gamma-MgH2 (Pbcn) was studied in WC, where its hole mass (harmonic mean over directions) equals 1.099 m_e.
Within rev-vdW-DF2, PdHF6 (C2/m, #12) (-0.75% biaxial strain in the (001) plane) is found to have a volume of 11.8 Å³ per atom.
Within r2SCAN, H4MnP3NS6 (R3, #146) (remark: doubtful) is found to have a hole mass (harmonic mean over directions) of 4.340 m_e.
CuFeCl3I (P1, #1) was studied in r2SCAN (remark: not the ground state), where its magnetic moment equals 0.83 μB per atom.
Within WC, NbRuCoPt (Pmmm) (+3% biaxial strain in the (001) plane, other dimensions held) is found to have a density of states within about 0.2 eV of the Fermi level of 0.869 states/eV per atom and a mean Fermi velocity of 3.297 10⁵ m/s.
Ag2GaBiGeO6 (C2) was studied in DD-RSH-CAM, where its calculated smallest direct gap equals 4.337 eV and its median energy of the optical transitions equals 8.832 eV.
Within sX-LDA, ordered CrAl0.5In0.5Se3 (Cm, #8) (spins ferromagnetic) is found to have a magnetic moment of 0.60 μB per atom.
Within r2SCAN, Cr4Mg2CAs (P-3m1, #164) (remark: doubtful) is found to have a shear modulus (Hill average) of 28.04 GPa, a Young's modulus (Hill average) of 75.20 GPa, an elastic constant C11 of 124.0 GPa, an elastic constant C12 of 75.10 GPa, an elastic constant C13 of 37.85 GPa and an elastic constant C33 of 158.6 GPa.
Within PET-OMAD-S+D3(BJ) (machine-learned potential), C54H58Si2 (P-1, #2) is found to have a volume of 8.8 Å³ per atom. When it is measured, the volume is 9.40 Å³/atom (90 K, diffraction).
Within HSE06, K4Na2PBi (P-6m2, #187) is found to have an electron effective mass of 0.11 electron masses.
Within PET-MAD-S 1.6+D3(BJ) (machine-learned potential), C10H7N3 (P-1) (-1.2% biaxial strain in the (010) plane) is found to have an energy relative to the unstrained cell of 0.218 meV/atom and a mean in-plane stress, positive in tension of -0.275 GPa.
Within LDA, Ba2AgAuIn (Pmmm, #47) (remark: doubtful: it includes the strain energy of another functional's geometry) is found to have a formation energy of -0.51 eV per atom.
Cr8N (P42/mnm) was studied in HISS, where its density of states within about 0.4 eV of the Fermi level equals 0.483 states/eV per atom.
Within HSE06, Ba2ScBiPb2O9 (Cmmm) (on the lattice of Ba2ScBiTi2O9) is found to have a calculated band gap of 3.36 eV.
Within vdW-DF3-opt2, NiTaNb2W4 (C2/m) (-3% biaxial strain in the (001) plane, other dimensions held) is found to have a density of states within about 0.2 eV of the Fermi level of 0.751 states/eV per atom.
Within PET-OMat-S+D3(BJ) (machine-learned potential), BiSbSeTe2 (R3m) is found to have a shear modulus (Hill average) of 17.23 GPa, a Young's modulus (Hill average) of 44.54 GPa, an elastic constant C11 of 66.10 GPa, an elastic constant C12 of 20.77 GPa, an elastic constant C13 of 27.58 GPa and an elastic constant C33 of 42.59 GPa.
Within PBEsol, MgTiCdGa (Pmmm) is found to have a density of 6.062 g/cm³, a mean distance to the nearest neighbour of 2.836 Å, a lattice constant a of 3.939 Å, a lattice constant b of 4.080 Å, a lattice constant c of 4.334 Å and a mean distance from the Cd site to its 12 nearest neighbours of 2.913 Å.
NbSnS2Se2 (C2/m, #12) was studied in r2SCAN+rVV10, where its density of states within about 0.2 eV of the Fermi level equals 0.415 states/eV per atom.
Xe (P63/mmc, #194) (at 2 GPa) was studied in r2SCAN+D3(BJ), where its volume equals 46.9 Å³ per atom.
CrIr3 (Pm-3m, #221) was studied in WC, where its density of states within about 0.2 eV of the Fermi level equals 0.728 states/eV per atom, its mean Fermi velocity equals 5.697 10⁵ m/s, its spin polarisation near the Fermi level equals 40.12 % and its largest spin moment on one atom equals 1.634 μB.
Within GW (G0W0 from r2SCAN), SiSe2 (P21/c, #14) is found to have a calculated smallest direct gap of 4.031 eV.
SnP4S7 (P-3m1) was studied in vdW-DF-cx, where its density of states within about 0.4 eV of the Fermi level equals 0.260 states/eV per atom.
SrNb2Se6 (P-31m, #162) was studied in LDA, where its electron effective mass equals 0.65 electron masses.
Within PBEsol, Sb2InSn (P4/mmm, #123) is found to have a formation energy of -0.02 eV per atom.
Zr2InN (R3m, #160) (on the lattice of Ti2InN) was studied in r2SCAN, where its calculated band gap equals 0.00 eV.
Within HSE06, Rb2NiF5 (P4/mmm, #123) (spins alternating (110) planes) is found to have a magnetic moment of 0.00 μB per atom.
1T-TaSe2 (P-3m1, #164) was studied in vdW-DF-C09, where its formation energy equals -0.81 eV per atom.
ordered CoGa0.8Al0.2 (P4/mmm, #123) (-1.5% uniaxial strain along [110]) was studied in PET-OMat-S (machine-learned potential), where its energy relative to the unstrained cell equals 1.387 meV/atom and its uniaxial stress, positive in tension equals -2.377 GPa.
Within PBEsol+D3, CsBe4As3 (P4/mmm, #123) (-1.5% uniaxial strain along [001]) is found to have a hole mass (harmonic mean over directions) of 0.235 m_e, an energy relative to the unstrained cell of 0.907 meV/atom and a uniaxial stress, positive in tension of -1.052 GPa.
Within HSE06, Ag3AsO4 (R3c) (-0.5% uniaxial strain along [11-20]) (remark: doubtful) is found to have an energy relative to the unstrained cell of 0.058 meV/atom and a uniaxial stress, positive in tension of -0.213 GPa.
Ga4Al3Sb2As5 (R3m, #160) was studied in PET-OMAD-S (machine-learned potential), where its formation energy equals -0.26 eV per atom.
Within PBEsol, KMgIrCl6 (P312) is found to have a refractive index at 193 nm of 1.712, an extinction coefficient at 193 nm of 0.949, a long-wavelength refractive index (mean over directions) of 1.768 and a birefringence (extraordinary less ordinary index) of -0.181.